SrAuZn3 (I4mm, tetragonal), (100) surface plane, slab thickness = 6.4 Å | r2SCAN+SOC | surface energy per unit area 0.88 J m-2
MgVO3 (Cmcm, orthorhombic), Bi replacing vanadium, site fraction 1/8 | PBEsol | calculated widest DOS gap near the Fermi level E_F 1.290 eV | calculated energy gap between occupied and unoccupied states 0.000 eV
La5Pd2Al (Fmmm) | r²SCAN | electronic DOS in a window of about ±0.4 eV centered on the Fermi energy 1.075 states/eV per atom
SrZn2Ge2 (P4/nmm) | rev-vdW-DF2 | calculated band gap 0.00 eV [measured: SrZn2Ge2 (I4/mmm): band gap = 0 eV (metallic, no gap)]
TiV2 (Fd-3m, cubic), Ta replacing Ti, site fraction 1/8 | r²SCAN | ΔE_sub -0.65 eV
Ti2GeO6 (C2/c, monoclinic), Al replacing Ge, site fraction 1/4 | PBEsol | cell length a 11.59 angstrom | b-axis length 12.32 angstrom | c-axis length 5.913 angstrom | mean distance between the dopant and its 4 nearest neighbours 1.754 angstrom | change in average atomic volume 0.822 %
Mo5WGe6Si6 (Amm2, orthorhombic) | PET-OMAD-S (machine-learned potential) | K_0 189 GPa
LaNi3Cu (Imma), neutral Ni vacancy (6-fold site), 30-atom cell | r²SCAN | electronic DOS in a window of about ±0.4 eV centered on the Fermi energy 0.824 states/eV per atom
SrCaIrPtSn4 (Amm2, orthorhombic) | r2SCAN+SOC (remark: doubtful: it includes the strain energy of another functional's geometry) | formation energy from the elements -0.68 eV per atom
ScAgGa, (100) film, about 9 Å thick ({11-20} on the underlying hexagonal axes), with Pd for the outermost Ag | HSE03 | work function φ 4.33 eV
MgCd3Zn2Te6 (Cm, monoclinic) | PET-OMat-S (machine-learned potential) | modulus of rigidity (Hill average) 15.29 GPa | polycrystalline Young's modulus (Hill) 40.23 GPa | Γ-point frequency of the computational cell's topmost phonon branch 250.5 cm^-1 | Poisson's ratio ν_H in the Hill approximation 0.316 | isotropic aggregate V_P 3.314 km/s | S-wave velocity of the polycrystalline material 1.720 km/s
AlPSiS (P3m1), sheet, 2 layers | rVV10 (remark: doubtful) | valence band maximum below the vacuum level 6.25 eV
RbK2Cl3 (Immm, orthorhombic) | r²SCAN | cell length a 4.515 angstrom | b-axis length 6.415 angstrom | c-axis length 13.59 angstrom | crystallographic density D_x 2.279 g/cm^3 | average distance from each atom to its closest neighbor 3.154 angstrom | shortest nearest-neighbor distance 3.131 angstrom
Nb2IrSi2 (C2/m, monoclinic), neutral interstitial H atom, supercell of 30 atoms | HSE06 | electronic DOS in a window of about ±0.4 eV centered on the Fermi energy 0.317 states/eV per atom
TaCo3 (I4/mmm, tetragonal), Mo replacing Ta, 20% Mo substitution | PBEsol+DMFT | largest long-lived d-shell local moment in the paramagnetic state 0.438 Bohr magnetons | largest instantaneous d-shell magnetic moment 1.755 Bohr magnetons
CeH2P2O6 (P-3m1, trigonal), 2D sheet, 2-layer slab | TM | calculated band gap 1.44 eV